{"formula": "VCaS3", "sg": "P4mm", "xc": "SevenNet-0 (machine-learned potential)", "remark": "doubtful: it relaxed to a cell whose proportions differ from the given one's by over 8%", "lowest zone-center optical phonon frequency (negative if imaginary) [cm^-1]": 69.15}
{"formula": "Li2O", "sg": "Fm-3m", "case": "-1% biaxial strain in the (111) plane", "xc": "PBE+D3(BJ)", "volume per atom [Å³ per atom]": 8, "lab value": "unstrained Li2O (Fm-3m): volume 8.26 Å³/atom (diffraction)"}